## geikielite (MgTiO3) (space group R-3), -3% uniaxial strain along [0001]
DFT (PBEsol) results
average volume per atom: 10 A^3/atom
experiment: unstrained MgTiO3 (R-3): volume = 10.26 Å³/atom (diffraction)

## Co2SbAsTe2 (space group P21)
PET-MAD-S 1.6 (machine-learned potential) results
average volume per atom: 19 A^3/atom

## Cs2CaMnBr6 (space group P-3m1)
PET-OMat-S (machine-learned potential) results
compression modulus: 9 GPa

## hafnium triselenide (HfSe3) (space group P21/m), uniaxial strain ε = +0.75% along [010]
rVV10 results
wavenumber of the lowest-lying optical phonon at the Brillouin zone centre (negative if imaginary): 42.36 1/cm

## Ag2ZnPbO4 (space group I-4)
GAM results
remark: doubtful: it relaxed to a cell whose proportions differ from the given one's by over 8%
calculated band gap Eg: 0.0 eV

## Mg2Pd2Al (space group Immm), uniaxial strain ε = +0.5% along [001]
EAM (force field) results
remark: doubtful: it relaxed to a cell whose proportions differ from the given one's by over 8%
energy difference ΔE with respect to the unstrained lattice: 0.089 meV atom⁻¹
uniaxial stress σ (positive in tension): 0.305 GPa

## InCdGaF6 (space group P312), +1.2% (0001) biaxial strain
DFT (r2SCAN) results
average volume per atom: 17 A^3/atom

## ScZr3 (space group Pmm2)
DFT (PBEsol) results
remark: doubtful: the average over energy may be far from the value at the Fermi level itself, and can even change the other way
near-Fermi-level density of states (DOS, window half-width ≈ 0.2 eV): 0.945 states/eV per atom
mean Fermi speed: 2.533 10⁵ m/s

## L12-ordered Pt3Cu
hybrid DFT (HSE06) results
remark: doubtful
mean Fermi speed: 5.177 10⁵ m/s

## L12 Pt3Ni (space group Pm-3m), strained +4.5% in shear between [110] and [001]
hybrid DFT (HSE06) results
near-Fermi-level density of states (DOS, window half-width ≈ 0.2 eV): 0.575 states/eV per atom
spin polarization P close to the Fermi level: 3.81 %
highest spin moment of any atom: 1.497 μ_B
shear stress τ: 4.745 GPa

## Cs2CaTeS (space group Ima2)
hybrid DFT (HSE06) results
average volume per atom: 45 A^3/atom

## Be2Zn3S4Se (space group I-4m2)
r2SCAN+D4 results
wavenumber of the lowest-lying optical phonon at the Brillouin zone centre (negative if imaginary): 73.88 1/cm
average electronic part of the relative permittivity: 5.380
polarization-averaged long-wavelength refractive index: 2.320
Δn (ne − no): 0.017

## ordered In0.25Ga0.5Al0.25As (space group Pmm2), lattice fixed to that of InGa2AlP4
DD-RSH-CAM results
calculated smallest direct gap: 1.944 eV

## BaAgZn2 (space group R-3m)
DFT (r2SCAN) results
wavenumber of the lowest-lying optical phonon at the Brillouin zone centre (negative if imaginary): 46.48 1/cm
ab-plane electron-phonon resistivity at 300 K: 32.53 μΩ·cm
e-ph resistivity at 300 K (I ∥ c): 102.7 μΩ·cm
λep: 0.858
electronic MFP λe (T = 300 K): 3.650 nm

## LiAgAl2Se4 (space group I-4)
hybrid DFT (HSE06) results
calculated band gap Eg: 3.1 eV

## Ag4InSn (space group Amm2)
hybrid DFT (HSE06) results
calculated band gap Eg: 0.0 eV

## Ti4Si2CN (space group P-3m1)
HISS results
remark: without LO-TO splitting
highest optical phonon frequency at Γ: 685 1/cm

## brookite TiO2 (space group Pbca), -0.8% uniaxial strain along [001]
DFT (PBEsol) results
average volume per atom: 11 A^3/atom
experiment: unstrained TiO2 (Pbca): volume = 10.72 Å³/atom (diffraction)

## Ag3Cd2BiO6 (space group C2/m), -3% biaxial strain in the (010) plane
DFT (r2SCAN) results
average volume per atom: 15 A^3/atom

## strontium aluminate (SrAl2O4) (space group Pnma), P = 2.5 GPa
DFT (PBEsol) results
average volume per atom: 10 A^3/atom
experiment: SrAl2O4 (P21) at ambient pressure: volume = 13.71 Å³/atom (diffraction)

## Al4P3As (space group P3m1)
SevenNet-l3i5+D3(BJ) (machine-learned potential) results
elastic constant C44: 30.14 GPa
isotropic Poisson ratio (VRH): 0.315
Vickers hardness predicted by an empirical model: 5.698 GPa
longitudinal acoustic velocity (polycrystalline average): 7.125 km s⁻¹
polycrystalline transverse sound velocity: 3.703 km s⁻¹
Debye temperature (elastic): 448.6 K

## VCo2Al (space group Fm-3m)
r2SCAN+rVV10 results
average volume per atom: 12 A^3/atom

## SrAg5 (space group F-43m), P = 1 GPa
hybrid DFT (HSE06) results
remark: doubtful
near-Fermi-level density of states (DOS, window half-width ≈ 0.2 eV): 0.400 states/eV per atom

## MgCdZn4Se2Te4 (space group C222), strained +1.2% in shear between [100] and [010]
DFT (r2SCAN) results
mean NN distance: 2.598 Å
shortest Zn nearest-neighbour distance: 2.515 Å
d_max from Zn to its first coordination shell: 2.639 Å